{"formula": "VMoO5", "sg": "P4/nmm", "observed": "VMoO5 (P4/n): ordered moment = 0.41 μB (for V, 2 K, neutron powder diffraction)", "xc": "HSE06", "remark": "the magnetic order is undecided", "largest atomic moment [μB]": 0.66, "magnetisation [T]": 0.00}
{"formula": "half-Heusler TiIrSn", "xc": "r²SCAN", "largest atomic moment [μB]": 0.60, "magnetisation [T]": 0.19, "size of the spin polarisation at Fermi level [%]": 71, "lead of parallel spins over the best other order [meV per magnetic atom]": 30}
{"formula": "Ba2SrIr2O9", "sg": "P6_3/mmc", "xc": "HSE06", "remark": "the magnetic order is undecided", "largest atomic moment [μB]": 1.04, "magnetisation [T]": 0.00, "lead of parallel spins over the best other order [meV per magnetic atom]": -35}
{"formula": "Co12Pt17", "sg": "I-43m", "xc": "r²SCAN", "largest atomic moment [μB]": 2.23, "magnetisation [T]": 0.93, "size of the spin polarisation at Fermi level [%]": 55, "lead of parallel spins over the best other order [meV per magnetic atom]": 50}
{"formula": "Mg4VO5", "sg": "R-3m", "xc": "r2SCAN+U", "largest atomic moment [μB]": 2.16, "magnetisation [T]": 0.00, "lead of parallel spins over the best other order [meV per magnetic atom]": -420}
{"formula": "Nb2ReO3", "sg": "P4/mmm", "xc": "r²SCAN", "largest atomic moment [μB]": 0.48, "magnetisation [T]": 0.00, "size of the spin polarisation at Fermi level [%]": 0.00, "lead of parallel spins over the best other order [meV per magnetic atom]": -47}
{"formula": "CaMnSiS4", "sg": "Cmcm", "xc": "r²SCAN", "largest atomic moment [μB]": 4.24, "magnetisation [T]": 0.00, "lead of parallel spins over the best other order [meV per magnetic atom]": -9}
{"formula": "Ni4VO5", "sg": "I4/m", "xc": "r2SCAN+U", "largest atomic moment [μB]": 2.22, "magnetisation [T]": 0.00, "lead of parallel spins over the best other order [meV per magnetic atom]": -62}